1. monoclinic Sb6Se2Te7 (#8), nanosheet, 1 layer: HSE06+D3 computed bandgap energy 1.05 eV
2. CsBH4, film, in (001) orientation,, about 14 Å thick (on the ordered crystal's own axes), with F for the outermost H: hybrid DFT (HSE06) computed bandgap energy 6.30 eV
3. CaZnTa2N2O4 (I-42m): hybrid DFT (HSE06) computed bandgap energy 2.17 eV
4. rhombohedral NiAgAl3 (#160), (11-20) face, 4.2 Å film: HSE12s computed bandgap energy 0.00 eV
5. TiAl3N4 (I4/mmm), (100) surface, 6.2 Å film: hybrid DFT (HSE06) computed bandgap energy 0.00 eV
6. tetragonal ReIr4 (#87): LAK computed bandgap energy 0.00 eV
7. monoclinic Pd4CuIn (#12), (010) face, 7.6 Å film: hybrid DFT (HSE06) computed bandgap energy 0.00 eV
8. monoclinic Zn3SSe2 (#9): hybrid DFT (HSE06) computed bandgap energy 2.63 eV
9. Nb2O3 (C2/c), (110) surface, 8.8 Å film: hybrid DFT (HSE06) computed bandgap energy 0.00 eV
10. monoclinic NbVO5 (#11): DFT (r2SCAN) computed bandgap energy 2.12 eV
11. triclinic Pd8GaTe2 (#2): DFT (PBEsol) (remark: doubtful: it relaxed to a cell whose proportions differ from the given one's by over 8%) computed bandgap energy 0.00 eV
12. monoclinic SrLaO4 (#8), (010) face, 4.1 Å film: DFT (r2SCAN) computed bandgap energy 0.00 eV
13. Mg3Au2In (P4/mmm), (101) surface, 9.5 Å film: DFT (PBEsol) computed bandgap energy 0.00 eV
14. trigonal SbSeCl (#156), nanosheet, 1 layer: HSE06+D3(BJ) computed bandgap energy 1.96 eV
15. monoclinic HgZn3SSe3 (#8), (010) face, 4.0 Å film: DFT (r2SCAN) computed bandgap energy 2.38 eV
16. tetragonal Tl2MnSiSe4 (#121): HISS (remark: not the ground state) computed bandgap energy 1.26 eV
17. tetragonal NbNiAl2 (#123), (110) face, 4.0 Å film: DFT (PBEsol) computed bandgap energy 0.00 eV
18. Y4Ru3Ni, film, in (100) orientation,, about 7 Å thick ({110} on the underlying cubic axes), with Pd for the outermost Ni: hybrid DFT (HSE06) computed bandgap energy 0.00 eV
19. monoclinic BaO6Br2 (#15), (110) face, 12.3 Å film: DFT (r2SCAN) computed bandgap energy 4.73 eV
20. Bi3GaS3TeSe2 (Pm): r2SCAN50 computed bandgap energy 3.08 eV
21. P2S3 (Pmn21): HSE12s computed bandgap energy 3.34 eV
22. EuFe2P2 (I4/mmm), (101) surface, 3.5 Å film: HSEsol computed bandgap energy 0.00 eV [lab value: bulk EuFe2P2 (I4/mmm): band gap = 0 eV (metallic, no gap)]
23. cubic ordered Al0.25In0.75As (#215): GW (G0W0@PBE) computed bandgap energy 0.76 eV
24. NiRe2O8 (P-3m1), sheet, 2 layers: HISS computed bandgap energy 5.81 eV